At the r2SCAN+rVV10 level, CsBa2LaBr8 (Pmmm) shows a volume of 38 Å³/atom. According to r2SCAN+rVV10, La6SbAs5 (C2/m) has a volume of 30 Å³/atom. At the r2SCAN+rVV10 level, the barium silver hafnium selenide BaAg2HfSe4 (I222) shows a volume of 28 Å³/atom. According to r²SCAN, the Zr-Rh-Ga compound ZrRh4Ga3 (R-3m) has a volume of 15 Å³/atom. At the r²SCAN level, Y2Au4In3 (P-3m1) shows a volume of 22 Å³/atom. At the r2SCAN+U level, Sr9Ni7O21 (R-3c) shows a volume of 13 Å³/atom. At the r²SCAN level, the Nb-V-Pt compound Nb6VPt (Pm-3) shows a volume of 17 Å³/atom. At the r²SCAN level, the Ag-Ga compound Ag6Ga (R-3) shows a volume of 17 Å³/atom. According to r²SCAN, the Ca-Zr-Rh compound CaZr3Rh4 (R-3m) has a volume of 18 Å³/atom. According to r²SCAN, Mn2FeGeN (P4/mmm) has a volume of 12 Å³/atom. According to r²SCAN, the V-Cr-Mn compound V4CrMn5 (P4/mmm) has a volume of 14 Å³/atom. At the r²SCAN level, the Fe-Co-Ni compound Fe3Co2Ni3 (Immm) shows a volume of 11 Å³/atom. According to r²SCAN, β-CdC2O4 has a volume of 12 Å³/atom. In experiments on CdC2O4 (P21/c), the volume is 11.66 Å³/atom (293 K, diffraction). According to r²SCAN, the Hf-Fe-Bi compound Hf6FeBi2 (P-62m) has a volume of 21 Å³/atom. According to r²SCAN, CsNaSiH6 (P312) has a volume of 16 Å³/atom. According to r2SCAN+rVV10, NaScPuCl6 (P-31c) has a volume of 26 Å³/atom. At the r²SCAN level, Ba3Ir2Si4 (C2/m) shows a volume of 25 Å³/atom. At the r2SCAN+rVV10 level, C38H32As2 (C2) shows a volume of 10 Å³/atom. At the r2SCAN+rVV10 level, Rb6HBr3Cl2 (C2/m) shows a volume of 36 Å³/atom. At the r2SCAN+rVV10 level, Cs6Ho21Te34Cl (C2/m) shows a volume of 36 Å³/atom. Experiment gives it a volume of 36.34 Å³/atom (293 K, diffraction). According to r²SCAN, the Mg-Zr-Pd compound Mg2ZrPd (F-43m) has a volume of 18 Å³/atom. According to r2SCAN+rVV10, Sr2BiSe4 (Pbam) has a volume of 30 Å³/atom. At the r²SCAN level, Na3DyBi2S6 (C2/m) shows a volume of 23 Å³/atom. According to r²SCAN, the europium vanadium oxide EuV2O6 (C2/m) has a volume of 15 Å³/atom. At the r2SCAN+U level, SrCrSn(PO4)3 (R-3) shows a volume of 13 Å³/atom. Experiment gives it a volume of 12.79 Å³/atom (diffraction). At the r²SCAN level, the Nb-Co-Al compound NbCo9Al2 (P4/mmm) shows a volume of 12 Å³/atom. According to r²SCAN, the Pd-Pt-Ag compound Pd5Pt4Ag (P4/mmm) has a volume of 15 Å³/atom. According to r2SCAN+U+rVV10, CsAgCuCl4 (P21/m) has a volume of 26 Å³/atom. According to r²SCAN, the potassium barium plutonium oxide K2BaPuO4 (P2/m) has a volume of 19 Å³/atom. According to r²SCAN, the La-Au compound LaAu4 (I4/mmm) has a volume of 22 Å³/atom. According to r2SCAN+rVV10, Cd3PAt3 (Pm) has a volume of 37 Å³/atom. At the r²SCAN level, SrCu4Au3O12 (Im-3) shows a volume of 11 Å³/atom.